Simulation summary

As measured, CdP2 (Pna21) has a volume of 23.07 Å³/atom (diffraction).
Task: estimate the PET-OMAD-S (machine-learned potential) result for CdP2 (cadmium diphosphide) [I4_122].
Answer: mean atomic volume 21.8 Å^3/atom

Q: What does DFT (PBE) give for Si3CGe2 [I-4m2]?
A: The mean atomic volume is 17.6 Å^3/atom.